| compound | symmetry | system | theory | remark | average volume per atom [Å^3/atom] | measured |
|---|---|---|---|---|---|---|
| intermetallic MoRu | P-6m2 | under biaxial strain of -1.2% in the (0001) plane | MACE-MPA-0 (machine-learned potential) | - | 14.7 | - |
| Pb2TiSnO6 (lead titanium tin oxide) | Pmm2 | under biaxial strain of +0.5% in the (001) plane | SevenNet-0 (machine-learned potential) | - | 13.8 | - |
| SnCuO2 (tin copper oxide) | P4mm | - | PBE+D3(BJ) | doubtful: it relaxed to a cell whose proportions differ from the given one's by over 8% | 15.1 | - |
| NaPb3 | Pm-3m | - | DFT (r2SCAN) | - | 29.2 | volume = 28.93 Å³/atom (diffraction) |
| cubic ZrCaO3 | - | pressure: 1.5 GPa | optB88-vdW | - | 13.9 | ZrCaO3 (Pm-3m) at ambient pressure: volume = 12.99 Å³/atom (diffraction) |
| InBP2 | R3m | - | DFT (PBEsol) | - | 17.9 | - |
| Hf4ZrW3C8 (hafnium zirconium tungsten carbide) | Cm | - | DFT (PBEsol) | - | 11.4 | - |
| intermetallic MnAu | Pm-3m | +1% axial strain in the [001] direction | PET-OMat-S (machine-learned potential) | - | 16.6 | - |
| TaSb2VO10 | Amm2 | +0.75% biaxial strain in the (010) plane | DFT (PBEsol) | - | 16.1 | - |
| ZnSeO4 | F-43m | - | DFT (PBE) | - | 17.3 | - |
| TaNbP2 (tantalum niobium phosphide) | Imm2 | under biaxial strain of +1% in the (001) plane | DFT (PBEsol) | - | 15.7 | - |
| GeSi2 | Imm2 | under biaxial strain of -0.8% in the (001) plane | DFT (r2SCAN) | - | 20.7 | - |
| BaCrSb2 (barium chromium antimonide) | I4/mmm | - | DFT (PBEsol) | - | 28.5 | - |
| zinc-blende CdTe | F-43m | +3.6% uniaxial strain along [001] | AM05 | - | 34.9 | unstrained CdTe (F-43m): volume = 34.01 Å³/atom (diffraction) |
| TiTaNbC3 | P-3m1 | P-3m1 order with 33% unlike pairs | PET-OMat-S (machine-learned potential) | - | 11.0 | - |
| GeSi9 | Cm | - | Tersoff (force field) | - | 20.3 | - |